Simulation summary

Nb5Se4 [No. 87]
functional: r²SCAN+SOC
N(E) within ~0.2 eV of EF: 0.514 states/eV per atom

Lu5BiTe4 [Immm], on the lattice of Lu5BiSe4
functional: GGA-PBEsol
remark: doubtful
N(E) within ~0.2 eV of EF: 0.382 states/eV per atom

IrNi2Cu2Al5 [P4mm]
functional: LDA
N(E) within ~0.2 eV of EF: 0.276 states/eV per atom

Ta3HfC4 [No. 12]
functional: rev-vdW-DF2
N(E) within ~0.2 eV of EF: 0.289 states/eV per atom

Al4Co3Pt [No. 123]
functional: revTPSS
N(E) within ~0.2 eV of EF: 0.317 states/eV per atom

Ag5Si [No. 38], +1% uniaxial strain parallel to [100]
functional: SOGGA
N(E) within ~0.2 eV of EF: 0.316 states/eV per atom

PdIn [Pm-3m], -3% biaxial strain in the (111) plane
functional: GW (G0W0@PBE)
N(E) within ~0.2 eV of EF: 0.337 states/eV per atom
average electron speed at the Fermi level: 10.58 10⁵ m/s

Pt2TaS3Se3 [No. 8]
functional: SG4
N(E) within ~0.2 eV of EF: 0.496 states/eV per atom

IrBaF6 [No. 166]
functional: GGA-PBEsol
N(E) within ~0.2 eV of EF: 0.930 states/eV per atom
spin polarization near the Fermi level: -97.77 %
largest on-site spin moment: 0.693 Bohr magnetons

MnGe [No. 221]
functional: r²SCAN-L
N(E) within ~0.2 eV of EF: 0.927 states/eV per atom
average electron speed at the Fermi level: 2.922 10⁵ m/s
spin polarization near the Fermi level: -80.43 %
largest on-site spin moment: 1.090 Bohr magnetons
experiment: MnGe (B20 cubic, P213): ordered moment = 1.83 μB (for Mn, 10 K, neutron powder diffraction)

ZrTe2 [P63mc], +3.6% uniaxial strain along [11-20]
functional: r²SCAN+D3(BJ)
N(E) within ~0.2 eV of EF: 0.219 states/eV per atom
total energy per atom referenced to zero strain: 8.137 meV/atom
σ_uniaxial (tensile > 0): 2.287 GPa

Sn4Au2Pd [No. 166], using the PdAu2In4 cell parameters
functional: SCAN
N(E) within ~0.2 eV of EF: 0.388 states/eV per atom

SnTaZrS6 [No. 8], (001) plane strained biaxially by +1%
functional: LDA
N(E) within ~0.2 eV of EF: 0.284 states/eV per atom

ZnSn3S4 [No. 166]
functional: r²SCAN
N(E) within ~0.2 eV of EF: 0.067 states/eV per atom

PdAuSn [R3m]
functional: MS-PBEl
N(E) within ~0.2 eV of EF: 0.406 states/eV per atom
average electron speed at the Fermi level: 8.946 10⁵ m/s

MoSnPtTe6 [No. 156]
functional: LDA
N(E) within ~0.2 eV of EF: 0.630 states/eV per atom

Hg2PdZr [No. 123]
functional: AM05
N(E) within ~0.2 eV of EF: 0.968 states/eV per atom

NiPt2Fe [No. 123]
functional: WC
N(E) within ~0.2 eV of EF: 0.839 states/eV per atom
average electron speed at the Fermi level: 3.342 10⁵ m/s
spin polarization near the Fermi level: -56.29 %
largest on-site spin moment: 3.219 Bohr magnetons

HgSn4SeTe4 [No. 107]
functional: r²SCAN
N(E) within ~0.2 eV of EF: 0.254 states/eV per atom

Bi2VZr3Sc3 [No. 189]
functional: r²SCAN
N(E) within ~0.2 eV of EF: 0.894 states/eV per atom

Pt7Co [No. 139], (001) plane strained biaxially by +1.6%
functional: SOGGA
N(E) within ~0.2 eV of EF: 1.387 states/eV per atom
spin polarization near the Fermi level: -24.15 %
largest on-site spin moment: 2.038 Bohr magnetons
total energy per atom referenced to zero strain: 7.671 meV/atom
mean in-plane stress (negative in compression): 5.195 GPa

GeSiC [I41md]
functional: LDA
N(E) within ~0.2 eV of EF: 0.237 states/eV per atom

Ag2Pt4MoTi [No. 115]
functional: HSE06
N(E) within ~0.2 eV of EF: 0.256 states/eV per atom
spin polarization near the Fermi level: 77.38 %
largest on-site spin moment: 2.752 Bohr magnetons

GaPt2Sc [No. 63]
functional: GGA-PBEsol
N(E) within ~0.2 eV of EF: 0.451 states/eV per atom
arithmetic mean of the Voigt and Reuss shear moduli: 52.95 GPa
modulus of elasticity (Hill average): 143.4 GPa
isotropic Poisson ratio (VRH): 0.355
vL (polycrystal): 4.267 km s⁻¹
transverse elastic wave velocity in the polycrystal: 2.026 km s⁻¹

Al4Nb2Lu [No. 139], +3% biaxial strain parallel to (001), zero out-of-plane strain
functional: HSE06
N(E) within ~0.2 eV of EF: 0.349 states/eV per atom
total energy per atom referenced to zero strain: 29.48 meV/atom
mean in-plane stress (negative in compression): 8.063 GPa

NiPt2Mo3Si3 [No. 156]
functional: BEEF-vdW
N(E) within ~0.2 eV of EF: 0.682 states/eV per atom

Cu4TiSc [No. 123]
functional: PBEsol+SOC
N(E) within ~0.2 eV of EF: 0.456 states/eV per atom
largest on-site spin moment: 0.229 Bohr magnetons
largest absolute orbital contribution to an atom's magnetic moment: 0.003 Bohr magnetons

NiCo3Yb2Si4 [No. 21]
functional: HSE06
N(E) within ~0.2 eV of EF: 0.304 states/eV per atom

La2Ni2SnSiAs2 [P4mm], -0.5% biaxial strain in the (001) plane
functional: LDA
N(E) within ~0.2 eV of EF: 0.606 states/eV per atom

W3Ta2N5 [No. 38], P = 5 GPa
functional: MGGAC
N(E) within ~0.2 eV of EF: 0.370 states/eV per atom

Cd2Ga3 [No. 166]
functional: HSE06
remark: doubtful
N(E) within ~0.2 eV of EF: 0.320 states/eV per atom

In3Pd2Y3 [No. 189], -2.4% biaxial strain parallel to (0001), zero out-of-plane strain
functional: optB86b-vdW
N(E) within ~0.2 eV of EF: 0.624 states/eV per atom